HISS+SOC run on K6O2Se (space group P-31m), (11-20) surface, 10.3 Å film finished: theoretical min. direct gap = 2.132 eV
r²SCAN+D3(BJ)+SOC run on RhSbS3 (space group P21/m) (remark: doubtful: the gap is so narrow that the bands may be crossed or inverted) finished: theoretical min. direct gap = 0.631 eV
PBEsol run on sodium gallium iodide Na4GaI5 (space group C2/m, no. 12), (100) surface, 19.7-Å-thick slab finished: theoretical min. direct gap = 2.776 eV
HSE06 run on TaAsO5 (space group P4/n), (100) surface, 13.3 Å film finished: theoretical min. direct gap = 4.587 eV
HSEsol+SOC run on BaAu3Bi3 intermetallic (space group P63/m, no. 176), (0001) surface, 7.2-Å-thick slab (remark: doubtful: the gap is so narrow that the bands may be crossed or inverted) finished: theoretical min. direct gap = 0.436 eV
GW (G₀W₀@PBEsol) run on MgCdSeTe (space group R3m) finished: theoretical min. direct gap = 1.828 eV
r²SCAN+D3(BJ)-ATM run on CdMgSTe (space group R3m, no. 160), (11-20) surface, 6.5-Å-thick slab finished: theoretical min. direct gap = 2.306 eV
HSEsol+SOC run on rubidium magnesium iridium chloride RbMgIrCl6 (space group P312, no. 149), (11-20) surface, 6.3-Å-thick slab finished: theoretical min. direct gap = 2.320 eV
HSE06 run on Cs2SbOF5 (space group I4mm, no. 107), (100) surface, 9.5-Å-thick slab finished: theoretical min. direct gap = 5.035 eV
HSE06 run on BiInSe3 (space group Pnma) finished: theoretical min. direct gap = 2.119 eV
HISS run on magnesium lead tin selenide MgPbSnSe3 (space group P3m1, no. 156), (11-20) surface, 8.3-Å-thick slab finished: theoretical min. direct gap = 2.327 eV
HSE06 run on magnesium telluride (space group Pmmn, no. 59), (010) surface, 7.0-Å-thick slab finished: theoretical min. direct gap = 3.012 eV; vs lab value: bulk MgTe (F-43m): band gap = 3.5 eV (quoted in the Experimental column of Table 1)
HISS run on Cd3Mg2Se3Te2 (space group R3m, no. 160) finished: theoretical min. direct gap = 1.547 eV, direction-averaged hole mass mh (harmonic mean) = 0.370 mₑ
HSE06 run on potassium sodium palladium selenide KNaPdSe2 (space group Cmc21, no. 36), (110) surface, 10.7-Å-thick slab finished: theoretical min. direct gap = 0.304 eV
PBEsol run on TlO3Cl (space group R3m, no. 160) finished: theoretical min. direct gap = 4.410 eV
HSE06 run on lithium bismuth fluoride LiBiF4 (space group I41/a, no. 88), (101) surface, 14.3-Å-thick slab finished: theoretical min. direct gap = 6.337 eV